Computed values

Formula & Space group & expt. & Functional & Remark & Result \\
\hline
MnRb2F5 & P4/mmm, #123 & ordered moment 3.3 μB (for Mn, give or take 0.1, by neutron diffraction, on a powder) & r2SCAN+U & - & largest atomic moment 3.29 μB; magnetisation 0.00 T; lead of parallel spins over the best other order -43 meV per magnetic atom \\
Fe2CdSe4 & I-4, #82 & - & r2SCAN+rVV10 & - & largest atomic moment 3.45 μB; magnetisation 0.00 T; lead of parallel spins over the best other order -480 meV per magnetic atom \\
NiMg2Ce & Cmcm, #63 & - & DFT-r2SCAN & - & largest atomic moment 0.89 μB; magnetisation 0.00 T; size of the spin polarisation at Fermi level 11 %; lead of parallel spins over the best other order -29 meV per magnetic atom \\
Ca2CoMnO5 & Pnma & - & r2SCAN+U & - & largest atomic moment 3.28 μB; magnetisation 0.00 T; size of the spin polarisation at Fermi level 100 %; lead of parallel spins over the best other order -111.3 meV per magnetic atom \\
sodium iron phosphate (NaFePO4) & Cmcm, #63 & - & r2SCAN+U & - & largest atomic moment 3.42 μB; magnetisation 0.00 T; lead of parallel spins over the best other order -4 meV per magnetic atom \\
Fe2KSbO5 & P3, #143 & - & r2SCAN+U & the magnetic order is undecided & largest atomic moment 4.01 μB; magnetisation 0.42 T \\
SnMnNi2 & P4/mmm, #123 & SnMnNi2 (full Heusler, Fm-3m): saturation magnetisation 0.754 T (approximate value) & DFT-r2SCAN & - & largest atomic moment 3.88 μB; magnetisation 0.97 T; size of the spin polarisation at Fermi level 13 %; lead of parallel spins over the best other order 10 meV per magnetic atom \\
tetragonal cobalt(II) selenide & P4/nmm, #129 & - & r2SCAN+rVV10 & - & largest atomic moment 1.59 μB; magnetisation 0.00 T; size of the spin polarisation at Fermi level 0.0 %; lead of parallel spins over the best other order -54 meV per magnetic atom \\
Re3UB2 & P6/mmm, #191 & - & DFT-r2SCAN & - & largest atomic moment 1.71 μB; magnetisation 0.22 T; size of the spin polarisation at Fermi level 2 %; lead of parallel spins over the best other order 11 meV per magnetic atom \\
CrK2Se2 & Immm, #71 & - & DFT-r2SCAN & - & largest atomic moment 3.50 μB; magnetisation 0.00 T; lead of parallel spins over the best other order -4 meV per magnetic atom \\
MnNa2P & P4/nmm, #129 & - & DFT-r2SCAN & - & largest atomic moment 3.75 μB; magnetisation 0.00 T; size of the spin polarisation at Fermi level 0.0 %; lead of parallel spins over the best other order -481 meV per magnetic atom \\
EuSO3 & P21/m, #11 & - & r2SCAN+rVV10 & the magnetic order is undecided & largest atomic moment 6.79 μB; magnetisation 1.20 T; lead of parallel spins over the best other order 1 meV per magnetic atom \\
WBeCl5 & C2/m, #12 & - & r2SCAN+U+rVV10 & - & largest atomic moment 1.89 μB; magnetisation 0.00 T; lead of parallel spins over the best other order -47 meV per magnetic atom \\
Mn2RbP2 & I4/mmm, #139 & - & DFT-r2SCAN & - & largest atomic moment 3.48 μB; magnetisation 0.00 T; size of the spin polarisation at Fermi level 0.0 %; lead of parallel spins over the best other order -278 meV per magnetic atom \\
lithium ytterbium oxide (LiYbO2) & I41/amd, #141 & ordered moment 1.26 μB (for Yb, at 0.27 K, by neutron diffraction, on a polycrystal) & DFT-r2SCAN & - & largest atomic moment 0.93 μB \\
Cs5Ni2Cl9 & C2/m & - & r2SCAN+U & - & largest atomic moment 1.66 μB; magnetisation 0.00 T; lead of parallel spins over the best other order -6.2 meV per magnetic atom \\